Within r2SCAN+rVV10, β-CdP2 (space group P43212) is found to have a mean atomic volume of 23.1 Å^3/atom. Experiment gives it a volume of 23.04 Å³/atom (diffraction).
Sc$_2$V$_3$O$_8$ (space group C2, #5) was studied in HSE06, on the structure from r2SCAN, of the electrons alone, at long wavelengths, where its refraction index equals 2.295 and its optical birefringence equals 0.764.
Within r2SCAN, with independent particles, Ca$_3$Cu$_8$Sn$_4$ (space group P6$_3$mc, #186) is found to have an optical constant k of the film at 193 nm of 1.85 and a Re(ñ) of the film at 193 nm of 1.17.
Within isotropic Eliashberg theory in r2SCAN, BaNiGe (space group Pnma, #62) is found to have a T$_c$ (isotropic Migdal–Eliashberg) of 1.0 K.
LaCr3(BO3)4 (space group R32) (temperature: 300, mass of: B, mass: 1.0) was studied in Boltzmann equation in r2SCAN+U, with B's mass set to 1 (remark: without scattering by spins), where its Tr(κ$_{ph}$)/3 at room temperature from the phonon Boltzmann equation at the r2SCAN+U level, with one atomic species assigned a different mass equals 8.24 W/m·K, its maximum directional κ$_{lat}$ at room temperature from the phonon BTE with r²SCAN+U force constants and an artificial mass for one element equals 8.51 W/m·K, its lattice thermal conductivity along the least conductive direction at room temperature (BTE, r2SCAN+U, atomic mass of one element modified) equals 8.11 W/m·K, its κ$_L$,max/κ$_L$,min at room temperature with the mass of one element modified (r²SCAN+U, BTE) equals 1.05, its average κ$_L$ without isotope scattering at room temperature (r2SCAN+U BTE, one element's mass changed) equals 8.26 W/m·K and its lattice thermal conductivity along the a axis at room temperature from the Boltzmann transport equation using r²SCAN+U, with the mass of one element altered equals 8.11 W/m·K.
The (10-1) surface of H-LaBO3 (space group P21/m) was studied in r2SCAN+rVV10, where its surface energy equals 0.94 J/m2.
Within HSE06, Ca$_4$SiP$_4$ (space group P$\bar{4}$3n, #218) is found to have a calculated smallest direct gap of 1.91 eV.
francisite-type YCu$_3$O$_2$(SeO$_3$)$_2$Cl was studied in r2SCAN+U, where its calculated Kane energy at the minimum direct band gap equals 0.00 eV, its calculated optical absorption edge minus bandgap equals 0.51 eV, its birefringence at 589 nm equals 0.084 and its index of refraction at 589 nm equals 2.24.
the ScMo$_2$O$_6$ (10$\bar{1}$) surface (space group P2$_1$/c, #14) was studied in r²SCAN, where its surface energy equals 1.03 J/m2.
Within HSE06, MgScAlO$_4$ (space group R3m, #160) is found to have a static dielectric constant ε$_0$ of 11.5.
Within r²SCAN, orthorhombic gadolinium indate (temperature: 300) is found to have a four-phonon scattering fraction for heat-carrying modes at room temperature from the Boltzmann transport equation with r2SCAN of 22.2 % and a Λ$_{50}$ at room temperature (phonon BTE, r2SCAN) of 4.9 nm.
the chalcopyrite AuInS$_2$ (110) surface was studied in r²SCAN (remark: perhaps lowered by a distortion), where its surface energy equals 0.16 J/m2.